Computed values

Experimentally, unstrained LaTe (Fm-3m) has a volume of 33.11 Å³/atom (diffraction). With r²SCAN, we obtain for NaCl-type LaTe (-0.75% biaxial strain in the (110) plane) a cell volume per atom of 34 Å3/atom.